Within r²SCAN, trigonal Ga2AlP3 (P3m1, #156) (ε_biax = +1% in the (0001) plane) is found to have a volume of 20.9 Å³/atom.
Within PBE+D3(BJ), hexagonal AlBNAs (P-6m2, #187) (-2% axial strain in the [11-20] direction) is found to have a volume of 14.7 Å³/atom.
wurtzite boron nitride (ε_biax = -2.25% in the (0001) plane) was studied in r²SCAN, where its volume equals 5.7 Å³/atom. In the lab, unstrained BN (F-43m) shows a volume of 5.91 Å³/atom (diffraction).
Within PET-OMat-S (machine-learned potential), trigonal CoNiAl (P3m1, #156) is found to have a volume of 11.8 Å³/atom.
trigonal Ga2NP (P3m1, #156) was studied in PBE+SOC, where its volume equals 16.4 Å³/atom.
Within LDA, tetragonal lead titanate (at 16 GPa) is found to have a volume of 11.0 Å³/atom. In the lab, PbTiO3 (P4mm) at ambient pressure shows a volume of 12.66 Å³/atom (90 K, diffraction).
tetragonal BaCaNb2O6 (P4/mmm, #123) was studied in r²SCAN, where its volume equals 13.3 Å³/atom.
Within revPBE+D3(BJ), rhombohedral Mg2SnGeO6 (R3, #146) is found to have a volume of 10.7 Å³/atom.